First-principles data

| crystal | space group | case | experiment | method | remark | result |
|---|---|---|---|---|---|---|
| InGa$_{2}$BAs$_{4}$ | #115 | - | - | HSE06 | - | computed lowest direct band-gap energy E$_{dir}$ 0.951 eV |
| cotunnite HfO$_{2}$ | #62 | under uniaxial strain of -1% in the [010] direction | unstrained HfO2 (monoclinic, P21/c): smallest direct gap 5.61 eV (powder, 300 K, diffuse reflectance) | LDA (VWN) | - | computed lowest direct band-gap energy E$_{dir}$ 3.201 eV |
| CaBi$_{2}$ZrO$_{6}$ | #146 | - | - | GW (G0W0 from HSE06) | - | computed lowest direct band-gap energy E$_{dir}$ 4.630 eV; 50th-percentile optical transition energy 7.701 eV |
| MgZnSiO4 | Cm | - | - | HSE06 | - | computed lowest direct band-gap energy E$_{dir}$ 4.462 eV; 50th-percentile optical transition energy 13.24 eV |
| Lu$_{6}$WO$_{12}$ | #148 | - | - | HSE06 | - | computed lowest direct band-gap energy E$_{dir}$ 4.537 eV |
| Cs$_{2}$Te$_{5}$ | #12 | - | - | HSE12s | - | computed lowest direct band-gap energy E$_{dir}$ 1.359 eV |
| Au$_{2}$HgSiSe$_{4}$ | #31 | - | - | r2SCANh | - | computed lowest direct band-gap energy E$_{dir}$ 1.521 eV; 50th-percentile optical transition energy 4.962 eV |
| high-temperature BaSiO$_{3}$ | - | external pressure of 1.5 GPa | - | DD-r2SCANH | - | computed lowest direct band-gap energy E$_{dir}$ 8.380 eV |
| lithium niobate-type MgTiO$_{3}$ | - | under uniaxial strain of +2.25% in the [1-100] direction, other dimensions fixed | unstrained MgTiO3 (R-3): band gap 3.7 eV (298 K) | HSE06 | - | computed lowest direct band-gap energy E$_{dir}$ 5.334 eV; direction-averaged hole mass m$_{h}$ (harmonic mean) 2.048 m₀; strain energy per atom 5.197 meV per atom; applied uniaxial stress (σ > 0 for tension) 7.133 GPa |
| C$_{6}$H$_{18}$Cl$_{4}$P$_{2}$Si | #14 | external pressure of 1 GPa | - | rVV10 | - | computed lowest direct band-gap energy E$_{dir}$ 3.961 eV |
| Na$_{2}$Ge$_{4}$O$_{9}$ | #29 | - | - | WC | - | computed lowest direct band-gap energy E$_{dir}$ 2.572 eV |
| PdSnS$_{2}$Te | #12 | - | - | r2SCAN+rVV10 | - | computed lowest direct band-gap energy E$_{dir}$ 1.305 eV |
| BaSrRhH$_{5}$ | #44 | under uniaxial strain of -1.2% in the [100] direction | - | vdW-DF-cx | - | computed lowest direct band-gap energy E$_{dir}$ 0.698 eV |
| Cu2ZnGeSe4 | I-4 | - | band gap 1.38 eV (powder, diffuse reflectance) | B3PW91 | - | computed lowest direct band-gap energy E$_{dir}$ 1.421 eV |
| C$_{4}$H$_{3}$IN$_{2}$ | #14 | at the lattice parameters of C$_{4}$H$_{3}$BrN$_{2}$ | - | HSE06+D3(BJ) | - | computed lowest direct band-gap energy E$_{dir}$ 3.659 eV |
| TiSnTe4 | Cmc21 | - | - | BEEF-vdW | doubtful: the gap is so narrow that the bands may be crossed or inverted | computed lowest direct band-gap energy E$_{dir}$ 0.147 eV |